Q: What does rVV10 give for Sn4SSe4Te3 (Pm)?
A: The near-Fermi-level density of states (DOS, window half-width ≈ 0.4 eV) is 0.406 states/eV per atom.

Task: estimate the rev-vdW-DF2 result for SnGeSb8Te14 (P2/m) (remark: doubtful: the gap is so narrow that the bands may be crossed or inverted).
Answer: calculated minimum direct band gap 0.025 eV

Task: estimate the r2SCAN result for Pt5Pd2NiSi8 (Pm) (-1.2% uniaxial strain along [010]).
Answer: calculated electronic band gap 0.00 eV

Q: What does PBE+D3(BJ) give for CuAsBr4 (C2/m) (at 0.5 GPa)?
A: The d_max from Br to its first coordination shell is 2.795 Å and the change in cell volume is -2.648 %.

Q: What does PBE give for hcp Y (P63/mmc) (pressurized to 6 GPa)?
A: The cell volume per atom is 28.9 Å^3/atom.
Experimentally, Y (P63/mmc) at ambient pressure has a volume of 33.79 Å³/atom (diffraction).

Q: What does PBEsol give for Cd3SeTe2 (I-4m2) (+1.6% equibiaxial strain in (001))?
A: The unit-cell parameter a is 4.579 Å, the unit-cell parameter c is 18.55 Å, the calculated density is 5.733 g/cm³, the average nearest-neighbour interatomic distance is 2.743 Å, the shortest Se–neighbor distance in the first coordination shell is 2.681 Å and the d_max from Se to its first coordination shell is 2.681 Å.

Q: What does PBEsol give for Si2GeO6 (C222) (-1.6% equibiaxial strain in (001))?
A: The E_strain is 2.899 meV atom⁻¹ and the average in-plane stress (tensile positive) is -1.838 GPa.

Task: estimate the HSE06+D3(BJ)-ATM result for zinc-blende GeC (F-43m) (+1.2% uniaxial strain along [111]).
Answer: calculated electronic band gap 2.36 eV